strontium copper silicide (SrCu2Si2) in I4/mmm, No. 139, Pt_Cu center, site fraction 1/10
functional: mBEEF
DOS near EF (about ±0.4 eV): 0.340 states/eV per atom

ReS8VW2 in Imm2, no. 44, neutral rhenium antisite on the sulfur site (site 4 of 4), 24-atom supercell
functional: r2SCAN meta-GGA
total magnetization of the cell: 3 μ_B
highest spin magnetic moment among all atomic sites: 2.427 μ_B

Hf4Se3STe4 in Cm
functional: rev-vdW-DF2
formation energy: -1.1 eV atom⁻¹

Rh5Co8Ni3 in P3m1, Fe substituting for Co (site 4 of 8), 4.17% Fe
functional: r2SCAN meta-GGA
DOS near EF (about ±0.4 eV): 0.933 states/eV per atom
degree of spin polarisation around EF: -42.56 %
total magnetization of the cell: 58.73 μ_B
highest spin magnetic moment among all atomic sites: 3.121 μ_B

InAl4P3As2 in Imm2
functional: GFN1-xTB (tight binding)
cell volume per atom: 22 Å^3/atom

yttrium palladium arsenide (YPdAs) in P63mc, No. 186
functional: SevenNet-0 (machine-learned potential)
remark: without LO-TO splitting
maximum zone-center phonon frequency (no LO-TO splitting): 183 cm^-1

Ti-Ni-Al compound Ti12NiAl3 in P4/mmm, No. 123, V_Al× center (site 2 of 2), 32-atom simulation cell
functional: r2SCAN meta-GGA
average outward breathing displacement of the defect's nearest neighbours: -0.134 Å
maximum host-atom displacement: 1.882 Å

La-Ag-Zn compound La5Ag2Zn in I4/mcm, No. 140
functional: r2SCAN meta-GGA
DOS near EF (about ±0.4 eV): 1.093 states/eV per atom

wolframite-type ScTaO4 in P2/c, Pt substituting for Sc, 1 in 4
functional: HSE06 hybrid DFT
substitutional energy: 9.9 eV

BaLa2Pt in R-3m, (11-20) surface, 6.3 Å film
functional: r2SCAN meta-GGA
E_surf: 0.7 J m-2

Hf-Pd-Ni-Al compound HfPdNiAl in P-3m1, No. 164, Pd_Hf× center, pure-element reservoirs, 32-atom supercell
functional: DFT-LDA
remark: doubtful: it includes the strain energy of another functional's geometry
ΔEf: 2.0 eV

Rb-K-Mg-Bi compound RbKMg2Bi2 in P4mm, No. 99
functional: RS-DDH
theoretical largest energy gap near the Fermi level: 0.967 eV
theoretical occupied-unoccupied gap: 0.967 eV

Sc-Fe-Ga compound Sc4FeGa3 in P4/mmm, No. 123
functional: r2SCAN meta-GGA
cell volume per atom: 18 Å^3/atom

Ca-Pd-Cu compound Ca2Pd2Cu in Fdd2, No. 43, (100) surface, 9.6 Å thick layer
functional: DFT (PBEsol)
E_surf: 1.2 J m-2

In2SSe2 in I41md, No. 109, Ti_In center, site fraction 1/12
functional: r2SCAN meta-GGA
total magnetization of the cell: 1 μ_B
highest spin magnetic moment among all atomic sites: 0.786 μ_B

Nb-Mo-Ru compound Nb6Mo5Ru in Immm, No. 71, (001) surface, 6.8 Å thick layer
functional: DFT (PBEsol)
E_surf: 3.1 J m-2

magnesium mercury zinc telluride (MgHgZn2Te4) in P3m1, No. 156, V_Te× center (next to 3 Hg and 1 Zn), pure-element reservoirs, 32-atom supercell
functional: HSE06 hybrid DFT
remark: doubtful: it includes the strain energy of another functional's geometry
ΔEf: 2.1 eV

Ta-Nb-Ir compound Ta4NbIr5 in P4/mmm, No. 123
functional: PET-OMat-S (machine-learned potential)
min. optical phonon freq. at Γ (imag. as negative): 41.72 cm^-1

Sr-Ir-Ni-Zn compound SrIrNiZn in R3m, No. 160, Ni_i× center, 32-atom simulation cell
functional: DFT (PBEsol)
DOS near EF (about ±0.4 eV): 0.717 states/eV per atom

calcium copper oxide (Ca2CuO3) in Immm, No. 71, Bi_Ca center, site fraction 1/10
functional: r2SCAN+SOC
DOS near EF (about ±0.4 eV): 0.181 states/eV per atom

strontium silver gallium germanide (Sr2AgGa3Ge4) in P-4m2, No. 115, Ag_Ga× center (5-fold site), 30-atom simulation cell
functional: HSE06 hybrid DFT
DOS near EF (about ±0.4 eV): 0.264 states/eV per atom

Pt-Ag compound Pt3Ag2 in P-3m1, No. 164, (10-10) surface, 9.5 Å thick layer
functional: HSE06 hybrid DFT
remark: doubtful: it includes the strain energy of another functional's geometry
E_surf: 1.6 J m-2

(001)-oriented scheelite-type MoBaO4 surface, 6.3 Å thick layer
functional: MACE-MPA-0 (machine-learned potential)
E_surf: 0.4 J m-2

(101)-oriented anatase TiO2 surface in I41/amd, No. 141, 3.5 Å thick layer
functional: HSE12s
theoretical min. direct gap: 5.501 eV
experimental value: bulk TiO2 (anatase, I41/amd): smallest direct gap = 3.5 eV

Ca8Bi5S in I-4, neutral Bi vacancy (site 1 of 2), 28-atom cell
functional: HSE06 hybrid DFT
remark: doubtful: the average over energy may be far from the value at the Fermi level itself, and can even change the other way
DOS near EF (about ±0.4 eV): 0.100 states/eV per atom

Co4RuFeSc2C2 in I4/mmm, No. 139
functional: LAK
remark: doubtful: it includes the strain energy of another functional's geometry
mixing energy relative to ScRuCo2C and ScFeCo2C in the P4/mmm structure: -29.92 meV per atom

Au-Cu-Sn compound AuCu6Sn5 in P-6m2, No. 187, Mn_Cu center (site 1 of 3), site fraction 1/18
functional: r2SCAN+rVV10
substitutional energy: 0.1 eV

Ga8TeSe3S4 in Pm, No. 6, Ga_Se× center (site 2 of 3), pure-element reservoirs, 32-atom supercell
functional: r2SCAN+D4
ΔEf: 3.3 eV

Zr-Ni-Zn compound Zr4NiZn3 in P4/mmm, No. 123
functional: SevenNet-0 (machine-learned potential)
cell volume per atom: 18 Å^3/atom

hafnium titanium silicide (Hf3Ti5Si8) in Pm, No. 6
functional: OFR2
DOS near EF (about ±0.4 eV): 0.368 states/eV per atom

magnesium zinc cobalt fluoride (MgZn2CoF8) in P-1, No. 2
functional: r2SCAN meta-GGA
cell volume per atom: 11 Å^3/atom

InCdBr3 in Pnma
functional: DFT (PBEsol)
a-axis length: 9.396 Å
lattice parameter b: 4.070 Å
c lattice constant: 15.15 Å
density: 5.355 g/cc
mean NN distance: 2.820 Å
shortest interatomic distance d_min: 2.680 Å
experimental value: a = 9.447, b = 4.105 Å (on the paper's own axes)